## ZrSb₂ (zirconium diantimonide) (P4/nmm, tetragonal)
MS1 results
formation energy per atom: -0.57 eV/atom

## GaAl₄P₂N₃ (C2, monoclinic)
HISS+SOC results
computed band-gap energy: 2.68 eV

## intermetallic SrAg₅ (F4̄3m, cubic)
WC results
mean atomic volume: 20.1 Å3/atom
observed: SrAg5 (P6/mmm): volume 21.29 Å³/atom (diffraction)

## intermetallic MgYSn₂ (P4/mmm, tetragonal)
HSEsol results
Hill-averaged shear modulus GH: 25.89 GPa
polycrystalline Young's modulus (Hill): 68.42 GPa
elastic stiffness c11: 81.11 GPa
elastic stiffness c12: 55.91 GPa
elastic stiffness c13: 45.96 GPa
elastic stiffness c33: 121.8 GPa

## intermetallic Ti₃Mo₂Pt (P4/mmm, tetragonal)
HISS results
DOS within ~0.2 eV of EF: 0.808 states/eV per atom

## Zr₄C₃P (Pm3̄m, cubic)
PBEsol results
formation energy per atom: -0.86 eV/atom

## MgSrZnN₂ (magnesium strontium zinc nitride) (I4mm, tetragonal)
PBEsol results
remark: doubtful: the gap is so narrow that the bands may be crossed or inverted
computed min. direct gap: 0.177 eV

## Ti2PtAu (P4/mmm)
PBEsol results
formation energy per atom: -0.65 eV/atom

## LuSbI₆ (C2, monoclinic)
MACE-MPA-0+D3(BJ) (machine-learned potential) results
remark: without LO-TO splitting
highest optical phonon frequency at Γ: 160 1/cm

## Al₈PAs₃Sb₄ (R3m, rhombohedral)
LDA results
electron effective mass m*: 0.20 mₑ

## NiPd2O4 (Cmmm)
SevenNet-0 (machine-learned potential) results
mean atomic volume: 11.2 Å3/atom

## Mg₂PbGePAs₃ (P1, triclinic)
PBEsol results
polycrystalline transverse sound velocity: 2.173 km s⁻¹
Debye temperature derived from elastic moduli: 244.3 K

## Li5NBr2 (Immm), at 12 GPa
r2SCAN results
low-frequency dielectric constant: 6.2

## LuGaO₃ (lutetium gallium oxide) (Imma, orthorhombic), in the LuAlO₃ lattice
BLYP+D3 results
computed min. direct gap: 4.594 eV

## V₂CAsP (P2/m, monoclinic)
LDA results
mean atomic volume: 11.8 Å3/atom

## CaTe (calcium monotelluride) (P6₃/mmc, hexagonal), [11̄00] axis strained uniaxially by +1.5%
LDA results
E_strained − E_unstrained: 1.159 meV per atom
tension-positive uniaxial stress: 0.839 GPa

## intermetallic ZrTi₃ (Pm3̄m, cubic)
PBEsol results
mean atomic volume: 18.0 Å3/atom

## Sn₂P₂Te₅ (P3̄m1, trigonal)
B3LYP results
remark: doubtful
computed min. direct gap: 0.558 eV

## Ca2OTe (P4/nmm)
PBEsol results
remark: without LO-TO splitting
highest optical phonon frequency at Γ: 419 1/cm

## Mg5S3SeTe (Imm2), +4.5% shear strain between [100] and [010]
vdW-DF-cx results
E_strained − E_unstrained: 1.694 meV per atom
shearing stress (τ): 0.476 GPa

## intermetallic Rh₂Ni₃ (Immm, orthorhombic)
SevenNet-l3i5 (machine-learned potential) results
lowest zone-centre optic mode frequency (negative when imaginary): 89.36 1/cm

## W₂Mo₂Si₇Ge (I4mm, tetragonal), P = 1.5 GPa
r2SCAN results
cell parameter a: 4.545 angstrom
lattice parameter c: 15.69 angstrom
mass density: 8.495 g cm⁻³
average nearest-neighbor distance: 2.587 angstrom
shortest center-to-vertex distance in the Ge coordination polyhedron: 2.608 angstrom
longest Ge bond length in the first coordination shell: 2.656 angstrom

## YScIn2N4 (C2/m)
r2SCAN+rVV10 results
remark: doubtful
electron effective mass m*: 0.65 mₑ

## Cs₂K₂GaI₅ (cesium potassium gallium iodide) (C2, monoclinic)
SG4 results
remark: doubtful
electron effective mass m*: 0.68 mₑ

## LiMgGaO₃ (lithium magnesium gallium oxide) (Imm2, orthorhombic), in the LiMgInO₃ lattice
r2SCAN results
average nearest-neighbor distance: 2.086 angstrom
⟨dNN⟩ (Ga site, 6-fold coordination): 2.089 angstrom

## TaNiSi (F-43m)
HSE06 results
lowest zone-centre optic mode frequency (negative when imaginary): 238.6 1/cm

## intermetallic ZrTaGa₄Al₆ (I4̄2m, tetragonal)
vdW-DF-cx results
remark: doubtful: it includes the strain energy of another functional's geometry
mixing enthalpy with respect to P4̄m2 TaGa₂Al₃ and P4̄m2 ZrGa₂Al₃: 5.529 meV per atom

## InAl₃N₃As (R3m, rhombohedral), (0001) in-plane biaxial strain of +0.75%
r2SCAN results
DOS within ~0.2 eV of EF: 0.100 states/eV per atom
E_strained − E_unstrained: 1.066 meV per atom
mean in-plane normal stress in the tension-positive convention: 1.711 GPa

## AlSiCN (P3m1, trigonal), P = 2 GPa
PBEsol results
computed min. direct gap: 4.182 eV

## Cs4AuHCl2 (P2/m)
TASK results
computed band-gap energy: 4.17 eV

## BaSrSc4In2Ga2 (Amm2)
r2SCAN+rVV10+SOC results
DOS within ~0.2 eV of EF: 1.004 states/eV per atom

## V2O5 (P-1), +2% uniaxial strain along [100]
HSE06+D3(BJ) results
remark: doubtful: the step to a band edge, which was taken from another method's bands, may not hold here
computed min. direct gap: 3.684 eV
observed: unstrained V2O5 (Pmmn): smallest direct gap 2.3 eV (powder, diffuse reflectance)